Simulation summary

Q: What does DFT-PBE give for Fe3Co2Ni [P4/mmm] (biaxially strained by +1% in the (100) plane)?
A: The c is 8.445 angstrom, the mass density is 8.184 g/cm3, the average nearest-neighbor distance ⟨d_NN⟩ is 2.468 angstrom, the shortest Ni nearest-neighbour distance is 2.476 angstrom, the maximum distance from Ni to its first-shell neighbors is 2.912 angstrom and the ε_zz (z normal to the (100) plane) is -1.548 %.

Q: What does r2SCAN+rVV10 give for AlBN2 [P-6m2] (remark: doubtful: two programs disagree under rev-vdW-DF2)?
A: The c is 6.902 angstrom.

Task: estimate the DFT-PBE result for ordered Sc0.5Ga0.5N [P4/mmm] (biaxially strained by +1% in the (100) plane).
Answer: c 4.487 angstrom, mass density 5.412 g/cm3, average nearest-neighbor distance ⟨d_NN⟩ 2.209 angstrom, shortest N nearest-neighbour distance 2.209 angstrom, maximum distance from N to its first-shell neighbors 2.244 angstrom and ε_zz (z normal to the (100) plane) -0.448 %

Q: What does DFT-PBEsol give for ordered Sn0.2Ge0.8Te [Cm] (uniaxially strained by -1.2% along [100]) (remark: doubtful)?
A: The c is 17.53 angstrom, the average nearest-neighbor distance ⟨d_NN⟩ is 2.858 angstrom, the maximum distance from Te to its first-shell neighbors is 3.238 angstrom and the average lateral strain is 0.290 %.

Q: What does DFT-r2SCAN give for Li3Ag3Sn2 [R3m] (uniaxially strained by +1% along [1-100])?
A: The c is 22.79 angstrom, the mass density is 6.802 g/cm3, the average nearest-neighbor distance ⟨d_NN⟩ is 2.812 angstrom, the shortest Sn nearest-neighbour distance is 2.798 angstrom, the maximum distance from Sn to its first-shell neighbors is 3.405 angstrom and the average lateral strain is -0.544 %.

Q: What does DFT-PBE give for MnGaGe [P4/nmm] (biaxially strained by +0.5% in the (100) plane)?
A: The c is 5.903 angstrom, the mass density is 7.135 g/cm3, the average nearest-neighbor distance ⟨d_NN⟩ is 2.534 angstrom, the shortest Ge nearest-neighbour distance is 2.522 angstrom, the maximum distance from Ge to its first-shell neighbors is 2.791 angstrom and the ε_zz (z normal to the (100) plane) is -0.428 %.
Experiment gives unstrained MnGaGe (Cu2Sb type, P4/nmm) a = 3.963, c = 5.895 Å.

Q: What does DFT-PBE give for CsPbCl2Br perovskite [P4/mmm] (biaxially strained by +2.4% in the (100) plane)?
A: The c is 6.177 angstrom, the mass density is 3.947 g/cm3, the average nearest-neighbor distance ⟨d_NN⟩ is 3.162 angstrom, the shortest Cs nearest-neighbour distance is 4.090 angstrom, the maximum distance from Cs to its first-shell neighbors is 4.262 angstrom and the ε_zz (z normal to the (100) plane) is -0.719 %.

Q: What does DFT-PBEsol give for Hg-1223 (HgBa2Ca2Cu3O8) (uniaxially strained by +0.8% along [100])?
A: The c is 15.86 angstrom, the mass density is 6.193 g/cm3, the average nearest-neighbor distance ⟨d_NN⟩ is 2.096 angstrom, the shortest Ca nearest-neighbour distance is 2.457 angstrom, the maximum distance from Ca to its first-shell neighbors is 2.494 angstrom and the average lateral strain is -0.242 %.
In the lab, unstrained HgBa2Ca2Cu3O8 (P4/mmm) shows a = 3.85, c = 15.784 Å (oxygen content 8+δ).

Task: estimate the DFT-PBE result for ordered In0.6Ga0.4P [I-4m2] (uniaxially strained by -1.2% along [100]).
Answer: c 29.17 angstrom, mass density 4.426 g/cm3, average nearest-neighbor distance ⟨d_NN⟩ 2.482 angstrom, shortest P nearest-neighbour distance 2.411 angstrom, maximum distance from P to its first-shell neighbors 2.559 angstrom and average lateral strain 0.291 %

Task: estimate the DFT-PBEsol result for AgCrS2 [R3m] (uniaxially strained by +0.75% along [1-100]).
Answer: c 19.95 angstrom, mass density 5.320 g/cm3, average nearest-neighbor distance ⟨d_NN⟩ 2.375 angstrom, shortest S nearest-neighbour distance 2.355 angstrom, maximum distance from S to its first-shell neighbors 2.646 angstrom and average lateral strain -0.204 %
Experiment gives unstrained AgCrS2 (trigonal layered R3m) a = 3.499, c = 20.549 Å (ceramic, 300 K, powder XRD).

Task: estimate the DFT-PBEsol result for LaRu3Si2 [P6/mmm] (biaxially strained by +1.5% in the (0001) plane) (remark: doubtful).
Answer: c 3.513 angstrom and ε_zz (z normal to the (0001) plane) -2.244 %
Experimentally, unstrained LaRu3Si2 (P6/mmm) has a = 5.676, c = 3.558 Å (powder XRD at room temperature).

Task: estimate the DFT-PBE result for Sr3Ru2O7 [I4/mmm] (-2.25% biaxial strain in the (100) plane).
Answer: c 20.01 angstrom, mass density 6.122 g/cm3, average nearest-neighbor distance ⟨d_NN⟩ 2.101 angstrom, shortest O nearest-neighbour distance 1.941 angstrom, maximum distance from O to its first-shell neighbors 2.015 angstrom and ε_zz (z normal to the (100) plane) 1.452 %
In experiments on unstrained Sr3Ru2O7 (I4/mmm), a = 3.887, c = 20.732 Å (295 K, powder X-ray diffraction).

Q: What does DFT (LDA) give for CuAu-I Al0.5Ga0.5As (uniaxially strained by -0.5% along [100])?
A: The c is 5.621 angstrom, the mass density is 4.641 g/cm3, the average nearest-neighbor distance ⟨d_NN⟩ is 2.427 angstrom, the shortest As nearest-neighbour distance is 2.426 angstrom, the maximum distance from As to its first-shell neighbors is 2.431 angstrom and the average lateral strain is 0.122 %.

Task: estimate the DFT-PBE result for FeMn2CSn [P4/mmm] (+3% uniaxial strain along [100]).
Answer: c 3.880 angstrom, mass density 8.245 g/cm3, average nearest-neighbor distance ⟨d_NN⟩ 2.105 angstrom, shortest Sn nearest-neighbour distance 2.735 angstrom, maximum distance from Sn to its first-shell neighbors 2.783 angstrom and average lateral strain -0.477 %

Q: What does DFT-PBEsol give for LaSiGeTaO8 [I-4m2] (-0.75% biaxial strain in the (100) plane)?
A: The c is 6.086 angstrom, the mass density is 6.214 g/cm3, the average nearest-neighbor distance ⟨d_NN⟩ is 1.794 angstrom, the shortest O nearest-neighbour distance is 1.667 angstrom, the maximum distance from O to its first-shell neighbors is 1.761 angstrom and the ε_zz (z normal to the (100) plane) is 0.446 %.

Q: What does DFT (LDA) give for NaBiS2 [I41/amd] (-1.2% uniaxial strain along [100])?
A: The c is 11.46 angstrom, the mass density is 5.576 g/cm3, the average nearest-neighbor distance ⟨d_NN⟩ is 2.756 angstrom, the shortest S nearest-neighbour distance is 2.756 angstrom, the maximum distance from S to its first-shell neighbors is 2.954 angstrom and the average lateral strain is 0.190 %.